DFT results

| Compound | Symmetry | System | Method | Result | experiment |
|---|---|---|---|---|---|
| LaLuO₃ | C2/m | +1% uniaxial strain along [100] | r²SCAN+rVV10 | computed Eg (direct) 4.364 eV | LaLuO3 (Pnma): optical gap = 5.6 eV (at an unstated temperature, on a single crystal) |
| Zn2InAl3O8 | Cm | - | PBE | a 17.25 Å; lattice constant b 3.179 Å; unit cell dimension c 5.543 Å; mass density 5.000 g cm⁻³; average nearest-neighbour interatomic distance 1.929 Å; conventional-cell β 96.53 ° | - |